- Sc2O3 (space group C2/m), (100) surface, 5.6 Å film: DFT (PBEsol) surface energy per unit area 0.92 J m⁻²
- RuYMg (space group Cmcm), (010) surface, 9.1 Å slab: DFT (PBEsol) surface energy per unit area 1.50 J m⁻²
- c-boron arsenide: DFT (PBEsol) atomic volume 13.6 A^3/atom; vs measured: volume 13.63 Å³/atom (diffraction)
- W4Re (space group C2/m), (100) surface, 12.9 Å film: DFT (PBE) work function Φ 4.36 eV
- W<sub>5</sub>Nb<sub>2</sub> (space group C2/m), (001) surface, 5.2 Å slab: DFT (PBEsol) average nearest-neighbor distance ⟨d<sub>NN</sub>⟩ 2.623 Å, geometric slab thickness excluding atomic radii 4.035 Å, shortest interatomic distance d<sub>min</sub> 2.559 Å
- nitinol (space group P4/mmm): DFT (PBE) product of resistivity and electron mean free path along the c direction 5.114 10⁻¹⁶ Ω m²
- Ta<sub>3</sub>HfSe<sub>7</sub>O (space group Pmm2): r2SCAN meta-GGA theoretical electronic band gap 0.00 eV
- PbBaS<sub>2</sub> (space group R-3m): DFT (PBEsol) theoretical minimum direct band gap 1.674 eV
- PdTiGe (space group P31m), neutral Ge vacancy defect (next to 6 Pd and 3 Ti), relative to the pure elements, supercell of 27 atoms: DFT (PBEsol) E<sub>form</sub> 1.57 eV
- ZnAl<sub>3</sub> (space group Pm-3m), Cu atom occupying an Al lattice site, 1 in every 24 substituted: PET-OMat-S (machine-learned potential) substitutional energy -0.22 eV
- Mo<sub>3</sub>SeS<sub>5</sub>, Br atom occupying a S lattice site (site 1 of 3) in a sheet, x_Br = 5%: DFT (PBEsol) theoretical largest energy gap near the Fermi level 1.548 eV, theoretical ε(lowest unoccupied) − ε(highest occupied) 0.000 eV
- Pt<sub>3</sub>Se<sub>4</sub>Te<sub>2</sub> (space group P3m1): r2SCAN meta-GGA (remark: doubtful: it includes the strain energy of another functional's geometry) ΔE<sub>f</sub> -0.40 eV/atom